DFT results

K₂TeBr₄I₂ in No. 87, lattice parameters set to Rb₂TeBr₄I₂ values by HISS => calculated E_gap 2.71 eV
B20 nickel monosilicide in No. 198, -1.2% [001] uniaxial strain by PET-MAD-S 1.6 (machine-learned potential) (remark: without LO-TO splitting) => top zone-centre optical mode 387 cm⁻¹ [observed: NiSi (Pnma): highest zone-centre phonon = 398 cm⁻¹ (film, Raman scattering at room temperature)]